Simulation summary

Within r2SCAN+U, ZrWO₄ [No. 166] is found to have a bulk modulus K of 279 GPa.
LiCu₂VO₄ [No. 121] was studied in r2SCAN+U, where its bulk modulus K equals 97 GPa.
Ba₆PtTi₂O₁₁ [No. 71] was studied in r2SCAN+rVV10, where its calculated EP at the smallest direct gap equals 0.00 eV.
SrWO₄ [No. 230] was studied in r2SCAN+U, where its formation energy per atom equals -2.68 eV per atom. In experiments on SrWO4 (I41/a), the formation enthalpy is -1639 kJ/mol (298 K, Barin's thermochemical tables).
Within r2SCAN+rVV10, HfTi₂B₆ [No. 166] is found to have a volume per atom of 9.0 Å³ per atom.
Within hybrid DFT (HSE06), Co₄Cr₂O₉ [No. 165] is found to have a calculated E_gap of 3.61 eV.
MnCo₂B₄ [No. 71] was studied in r2SCAN, quasi-harmonic to first order, where its mean linear thermal expansion coefficient at room temperature from r2SCAN equals 7.6 10⁻⁶/K, its mean linear CTE (300–1000 K, r2SCAN) equals 9.7 10⁻⁶/K, its average Grüneisen parameter at room temperature (r2SCAN) equals 1.52 and its isochoric temperature derivative of pressure at room temperature from r2SCAN equals 5.72 MPa/K.
HgZn₂Se₃ [No. 44] (pair: Hg Zn) was studied in a learned potential, where its minimum MLIP antisite pair formation energy (cells relaxed with the MLIP, not with DFT) equals 0.07 eV and its lowest alternative site-ordering energy with the crystal as zero, by MLIP on cells optimised with the MLIP and not DFT (smallest cells, or any cell when clearly below zero) equals 6 meV per atom.